beta-Mg2Si; HSE06; ion-clamped dielectric constant 12.88; lowest optical phonon frequency ω_opt(Γ) 264 cm⁻¹; highest zone-centre phonon wavenumber with the longitudinal-optical (LO) correction 354 cm⁻¹ [experiment: electronic permittivity = 13.3 (300 K, quoted from Madelung's handbook)]
Ba2YCu3O7 (space group Pmmm), wavelength: 633, thickness: 10; PBEsol; average 400–700 nm optical absorption per particle volume for a small spherical nanoparticle in water 24.5 μm² per μm³; average 700–1350 nm optical absorption per particle volume for a small spherical nanoparticle in water 18.9 μm² per μm³; average interband ε_2 from 800 to 2500 nm 6.3
K4Au6S5 (space group P-62c); PBEsol; formation energy from the elements -0.6 eV/atom
NaCeNi2P2 (space group P-3m1); r2SCAN; calculated band gap 0.0 eV